BiCdO2Cl in No. 11
functional: HSE06+D3
a-axis length: 6.001 Å
b-axis length: 4.109 Å
lattice parameter c: 7.538 Å
∠(a, c): 101.33 deg
lab value: a = 7.588, b = 4.14, c = 6.059 Å (293 K, powder X-ray diffraction, on the paper's own axes)

inverse Heusler Fe2CoGa
functional: PBEsol
magnetic moment per atom: 1.24 Bohr magnetons per atom
lab value: Fe2CoGa (L2_1, Fm-3m): saturation moment per atom = 1.27 μB

SmAlO3 in Pnma
functional: MS2
isotropic modulus of rigidity: 122 GPa
orientation-averaged Young's modulus: 304 GPa
aggregate Poisson's ratio: 0.245
single-crystal elastic constant C11: 315 GPa
single-crystal elastic constant C12: 108 GPa
single-crystal elastic constant C13: 118 GPa
lab value: shear modulus = 123 GPa (perovskite, isotropic aggregate value)

rock-salt LaS in Fm-3m
functional: MS2
remark: the same as its TO mode, since it is a metal in this method
wavenumber of the LO mode at the zone centre: 262 1/cm

lead hexaferrite (PbFe12O19) in No. 194
functional: PBEsol
ΔH_f: -1.28 eV atom⁻¹

2H-gallium monosulfide
functional: SCAN
ΔH_f: -0.73 eV atom⁻¹
lab value: formation enthalpy = -209.3 kJ/mol (298 K)

K2Au2SnS4 in No. 2
functional: optB86b-vdW
calculated smallest direct gap: 1.80 eV

SrFe12O19 in P63/mmc
functional: BLYP
mean atomic volume: 10.8 Å3/atom
lab value: volume = 10.39 Å³/atom (diffraction)

tetradymite-type Sb2Te2Se
functional: OFR2
ΔH_f: -0.18 eV atom⁻¹

CePt in No. 63
functional: PBE
spin magnetic moment of Ce: 0.51 μB

rock-salt vanadium mononitride in No. 225
functional: r2SCAN+D4
spin magnetic moment of V: 1.03 μB

Zr5Pb3 in No. 193
functional: optB88-vdW
mean atomic volume: 23.7 Å3/atom
lab value: volume = 23.04 Å³/atom (diffraction)